DFT results

HSE06 run on chalcopyrite CdSnP2 (space group I-42d) finished: calculated direct gap Eg^dir = 1.17 eV, calculated fundamental gap including spin–orbit effects = 1.16 eV, density = 4.77 g/cm³, formation energy with respect to competing phases = -17 meV atom⁻¹; vs experimental value: band gap 1.17 eV (chalcopyrite, 298 K, direct), band gap 1.15 eV (chalcopyrite), density 4.85 g/cm³ (chalcopyrite, 298 K, X-ray)
HSE06 run on Y2Mo3O12 (space group Pba2) finished: calculated direct gap Eg^dir = 5.04 eV
HSE06 run on YGaSe3 (space group Cmc21) finished: calculated direct gap Eg^dir = 2.11 eV
HSE06 run on YAl3N4 (space group Cm) finished: calculated direct gap Eg^dir = 4.28 eV
HSE06 run on CaTb2Se4 (space group Pnma) (remark: 4f levels left out) finished: calculated direct gap Eg^dir = 1.86 eV
r²SCANh run on Sr2Zr7O16 (space group R-3) finished: calculated direct gap Eg^dir = 5.65 eV, density = 5.61 g/cm³, formation energy with respect to competing phases = -6 meV atom⁻¹
HSE06 run on CaMnSi2O6 (space group C2/c) finished: calculated direct gap Eg^dir = 4.86 eV, density = 3.52 g/cm³, formation energy with respect to competing phases = 10 meV atom⁻¹; vs experimental value: density 3.56 g/cm³ (johannsenite)
HSE06 run on ZnAl2S4 (space group I-4) finished: calculated direct gap Eg^dir = 4.29 eV
r²SCAN+rVV10 run on Bi5Ru2O12 (space group C2/m) finished: calculated direct gap Eg^dir = 0.74 eV
HSE06 run on Sc4Zr3O12 (space group P-1) finished: calculated direct gap Eg^dir = 5.89 eV
r²SCAN run on CoTiO3 (space group R32) finished: calculated direct gap Eg^dir = 0.97 eV
HSE06 run on RbNbN2 (space group Pbca) finished: calculated direct gap Eg^dir = 3.01 eV, calculated fundamental gap including spin–orbit effects = 2.97 eV
HSE06 run on LaTaN3 (space group Cm) finished: calculated direct gap Eg^dir = 1.45 eV, calculated fundamental gap including spin–orbit effects = 1.27 eV
r²SCAN run on AgZnGaS3 (space group I-42d) finished: calculated direct gap Eg^dir = 1.67 eV
HSE06 run on Al5C3N (space group P63mc) finished: calculated direct gap Eg^dir = 2.45 eV
HSE06 run on Sr6HfO8 (space group Fm-3m) finished: calculated direct gap Eg^dir = 5.12 eV, calculated fundamental gap including spin–orbit effects = 5.08 eV
r²SCAN+U run on MgVSi2O6 (space group C2/c) finished: calculated direct gap Eg^dir = 2.53 eV
HSE06+D3 run on CdP2 (space group Pna21) finished: calculated direct gap Eg^dir = 2.50 eV, calculated fundamental gap including spin–orbit effects = 2.11 eV, density = 4.30 g/cm³, formation energy with respect to competing phases = -17 meV atom⁻¹; vs experimental value: density 4.19 g/cm³ (α, single crystal, directly measured density); CdP2 (P43212): band gap 2.02 eV (single crystal, 293 K); CdP2 (phase not stated): band gap 2.02 eV
HSE06 run on BaMg2Bi2 (space group P-3m1) finished: calculated direct gap Eg^dir = 1.12 eV
HSE06 run on BaZn(BO3)F (space group P-6) finished: calculated direct gap Eg^dir = 6.09 eV, calculated fundamental gap including spin–orbit effects = 5.43 eV, density = 4.86 g/cm³, formation energy with respect to competing phases = 16 meV atom⁻¹; vs experimental value: optical gap 5.56 eV (UV cut-off)
HSE06 run on Ba3Sn2 (space group P43212) finished: calculated direct gap Eg^dir = 0.92 eV, calculated fundamental gap including spin–orbit effects = 0.71 eV
HSE06 run on Sr2ZnTeO6 (space group P21/c) finished: calculated direct gap Eg^dir = 3.64 eV, density = 6.12 g/cm³, formation energy with respect to competing phases = 23 meV atom⁻¹; vs experimental value: Sr2ZnTeO6 (C2/m): band gap 4.14 eV (powder, 298 K, diffuse reflectance)
HSE06 run on BeTe (space group F-43m) finished: calculated direct gap Eg^dir = 4.49 eV, calculated fundamental gap including spin–orbit effects = 2.38 eV; vs experimental value: smallest direct gap 4.1 eV (298 K), band gap 2.8 eV (zinc blende, 300 K, indirect, optical reflection)
HSE06 run on ZnAlAsS (space group R3m) finished: calculated direct gap Eg^dir = 2.22 eV, calculated fundamental gap including spin–orbit effects = 2.12 eV, density = 3.85 g/cm³, formation energy with respect to competing phases = 2 meV atom⁻¹
HSE06 run on Ba2Sr(PO4)2 (space group R-3m) finished: calculated direct gap Eg^dir = 7.20 eV
HSE06 run on Dy2O2(SO4) (space group C2/c) (remark: 4f levels left out) finished: calculated direct gap Eg^dir = 7.19 eV
HSE06 run on Li2ZrI6 (space group P-31m) finished: calculated direct gap Eg^dir = 2.63 eV
HSE06 run on PaSbO5 (space group Pmma) finished: calculated direct gap Eg^dir = 2.94 eV
HSE06 run on MgIn2N2 (space group R-3m) finished: calculated direct gap Eg^dir = 1.13 eV
HSE06 run on KSmO2 (space group R-3m) (remark: 4f levels left out) finished: calculated direct gap Eg^dir = 5.42 eV
HSE06 run on In2Al4O9 (space group P-3c1) finished: calculated direct gap Eg^dir = 5.15 eV
HSE06 run on LaMg2PN4 (space group I-42m) finished: calculated direct gap Eg^dir = 3.89 eV